Computed values

Stillinger-Weber (force field) gives wurtzite CdSe (P6₃mc, #186) a V/N of 27.7 Å³/atom. As measured, CdSe (P63mc) has a volume of 28.05 Å³/atom (diffraction).
PET-OMat-S (machine-learned potential) gives La2MnRh2 (Immm) a V/N of 22.2 Å³/atom.
HSE06 predicts that Au1 Cs1 Hg1 Se1 Te1 (Aem2, #39) (periodic 1/1 multilayer) has a V/N of 36.0 Å³/atom.
PET-OMat-S (machine-learned potential) gives Co2 Nb1 Ta2 Ti2 W1 (P-4m2, #115) (periodic 1/1 multilayer) a V/N of 15.4 Å³/atom.
SevenNet-l3i5 (machine-learned potential) predicts that CsCl-type VRu has a V/N of 13.7 Å³/atom. Experimentally, VRu (Pm-3m) has a volume of 13.37 Å³/atom (diffraction).
r2SCAN gives Al2 Co1 Cu1 Pt1 (Pmm2, #25) (periodic 1/1 multilayer) a V/N of 13.0 Å³/atom.
SevenNet-l3i5 (machine-learned potential) predicts that As2 Cu1 La1 Na1 Ni1 (P3m1, #156) (periodic 1/1 multilayer) has a V/N of 20.2 Å³/atom.
PBEsol predicts that Au3 Hf1 Rh1 Ti1 (P4mm, #99) (periodic 2/2 multilayer) has a V/N of 16.8 Å³/atom.